Simulation summary

Formula; Space group; Case; Theory; Volume per atom [A^3/atom]; experimental value
ZnNbF6; Fm-3m; -1.5% biaxial strain in the (001) plane; PET-MAD-S 1.6 (machine-learned potential); 15.5; -
rhombohedral V4TiC5; R-3m; -; DFT-PBEsol; 8.9; -
cubic Li2RhGa; F-43m; (001) in-plane biaxial strain of +1.2%; N12; 13.0; unstrained Li2RhGa (F-43m): volume 13.72 Å³/atom (diffraction)
monoclinic Nb2AsP; Cm; +1.5% uniaxial strain parallel to [001]; SevenNet-0 (machine-learned potential); 17.2; -
trigonal Ni2AuCuSn4; P312; -; DFT-r2SCAN; 18.7; -
monoclinic C7H5P; Pc; -; r2SCAN+D3(BJ)-ATM; 12.1; -
monoclinic C6H4BrNO; P21/c; at 2 GPa; r2SCAN+D3(BJ)-ATM; 10.5; C6H4BrNO (P21/c) at ambient pressure: volume 12.52 Å³/atom (290 K, diffraction)
monoclinic C6H14S5; C2; at 3 GPa; DFT (LDA); 8.9; -
trigonal Cd2Hg2STe3; P3m1; (0001) in-plane biaxial strain of +1%; SevenNet-0 (machine-learned potential); 34.6; -
tetragonal HgMoO4; I41/a; -; rVV10; 13.5; HgMoO4 (C2/c): volume 13.58 Å³/atom (diffraction)
HfWNbC3; P3m1; -; mBEEF; 11.1; -
monoclinic C4H16Cl4FeN2; P21/c; at 0.5 GPa; rVV10; 10.7; C4H16Cl4FeN2 (P21/c) at ambient pressure: volume 11.92 Å³/atom (173 K, diffraction)
antifluorite Rb2O; -; at 0.5 GPa; DFT-r2SCAN; 25.2; Rb2O (Fm-3m) at ambient pressure: volume 25.52 Å³/atom (diffraction)
rhombohedral SrCr4Se8; R-3m; AFM, alternating (10-10) planes; DFT-PBEsol; 23.8; -
tetragonal NaHO; P4/nmm; -; r2SCAN+D3(BJ); 9.7; NaHO (P21/m): volume 10.98 Å³/atom (diffraction)
orthorhombic Rb2PbSe2; Ibam; -; DFT-r2SCAN; 40.0; -